ordered MoS₀.₅Se₁.₅ (P2/m, #10), nanosheet, layer number N = 1 by LDA (remark: doubtful: it includes the strain energy of another functional's geometry) => formation energy from the elements -0.75 eV per atom
SiC (Cmmm, #65) by GFN1-xTB (tight binding) => calculated energy gap between occupied and unoccupied states 0.000 eV
WSeTe, neutral Se vacancy in a sheet, 36-atom cell by PBEsol (remark: doubtful) => ionization energy 5.35 eV
Y₂TaNbO₈ (C2, #5) by RPBE => calculated widest gap in the density of states around E_F 3.713 eV, calculated energy gap between occupied and unoccupied states 3.713 eV
ScAlB2N4 (P3m1) by PBE => hole conductivity effective mass (directional harmonic mean) 0.813 m_0, highest Gamma-point phonon wavenumber of the calculated cell 1133 1/cm
In₄P₂AsSb (Cm, #8), (0 1 0) face, 4.3 Å thick by PET-OMat-S (machine-learned potential) => surface energy γ 0.35 J/m^2
B1 CdO by PBEsol => V/N 12.9 Å³/atom [lab value: volume 12.94 Å³/atom (diffraction)]
LiBC₅ (Amm2, #38) by PET-MAD-S 1.6 (machine-learned potential) (remark: without LO-TO splitting) => highest Γ-point phonon frequency 1324 1/cm
GePb₃C₃Sn (P3m1, #156) by PET-OMAD-S (machine-learned potential) => formation energy from the elements 1.16 eV per atom
ordered PtS₀.₂₅Se₁.₇₅ (Pm, #6) by rev-vdW-DF2 => D(E) averaged from about 0.4 eV below to about 0.4 eV above E_F 0.289 states/eV per atom
karrooite (MgTi₂O₅) (Cmcm, #63), (0 0 1) face, 10.0 Å thick by revTPSS => electron affinity (EA) 3.61 eV
ScInO₃ (R3̄, #148), neutral point defect V_{In}, 40-atom host supercell by HSEsol => calculated widest gap in the density of states around E_F 2.709 eV, calculated energy gap between occupied and unoccupied states 1.785 eV, total spin magnetic moment of the cell 3 μB, largest on-site spin moment 0.648 μB
M'-YTaO4 (P2/c), (010) surface, 16.6 Å film by PBEsol => ionization energy 7.58 eV
Ge₂SiN₄ (P2₁/m, #11) by PBEsol => unit-cell parameter a 7.913 Å, b 3.035 Å, c 7.944 Å, D_calc 4.588 g/cm^3, nearest-neighbor distance averaged over all atoms 1.784 Å, β angle of the conventional unit cell 119.5 °
InGaAlAs₃ (P3m1, #156), (112̄0) face, 8.3 Å thick by PBE => nearest-neighbor distance averaged over all atoms 2.502 Å, film thickness t from the outermost nuclear positions 7.158 Å, minimum nearest-neighbour distance 2.465 Å
LaCuOSe (P4/nmm), (100) surface, 8.1 Å film by PBE+D3 => calculated band gap 1.43 eV [lab value: bulk LaCuOSe (ZrCuSiAs type, P4/nmm): band gap 2.8 eV]
ordered Hf₀.₅Zr₀.₅N (P4/mmm, #123) by r2SCAN => V/N 11.8 Å³/atom
HfZrGe₂O₈ (I4̄m2, #119), point defect Al_{Ge} (site 1 of 2), 1 out of 6 by PBE (remark: doubtful: it includes the strain energy of another functional's geometry) => substitution energy E_sub -1.21 eV
fluorite-type NiSi₂, (1 1 1) face, 9.3 Å thick by PBE => D(E) averaged from about 0.2 eV below to about 0.2 eV above E_F 0.336 states/eV per atom
ordered In₀.₅Ga₀.₅Sb (R3m, #160), point defect Pb_{Ga} (site 1 of 2), 25% Pb doping by PBE => D(E) averaged from about 0.4 eV below to about 0.4 eV above E_F 0.205 states/eV per atom
Fe5Ni (Cmmm), (010) surface, 3.9 Å film by SevenNet-0 (machine-learned potential) => surface energy γ 1.47 J/m^2
Ba₂Ag₂PBi (P6̄m2, #187), (112̄0) face, 7.1 Å thick by PBEsol => vacuum work function 3.66 eV
HfVS₄ (P2/m, #10), nanosheet, 2 ML by LDA => D(E) averaged from about 0.2 eV below to about 0.2 eV above E_F 0.590 states/eV per atom, near-E_F spin polarization 51.82 %, largest on-site spin moment 0.686 μB
Al2InGaO6 (P-3m1), (10-10) surface, 10.9 Å film by PET-OMAD-S (machine-learned potential) => surface energy γ 1.16 J/m^2
LuScPt2Bi2 (R3m) by PET-OMAD-S (machine-learned potential) => bulk modulus K 100 GPa
Hf₃ZrS₄Se₄ (Pm, #6), nanosheet, 2 ML by PET-MAD-S 1.6+D3(BJ) (machine-learned potential) => cleaving energy 0.34 J/m^2
Hf2SnSiO8 (Pmm2) by PBE => formation energy from the elements -2.59 eV per atom
MgV₂O₆ (C2/m, #12), (1 1 0) face, 6.4 Å thick by PBE+U (remark: doubtful: it includes the strain energy of another functional's geometry) => surface energy γ 0.51 J/m^2
Hf₂Ta₃C₅ (R3̄m, #166) by BLYP (remark: doubtful: it includes the strain energy of another functional's geometry) => formation energy from the elements -0.87 eV per atom
RbCdScN₂ (Pmm2, #25), point defect Cs_{Rb}, 1 out of 6 by HSE06 => calculated widest gap in the density of states around E_F 1.168 eV, calculated energy gap between occupied and unoccupied states 1.168 eV
LaYNb₂O₈ (C2, #5) by PBEsol => bulk modulus K 141 GPa
SnGe₂Si₉ (Cm, #8) by r2SCAN+rVV10 (remark: doubtful: it includes the strain energy of another functional's geometry) => formation energy from the elements 0.05 eV per atom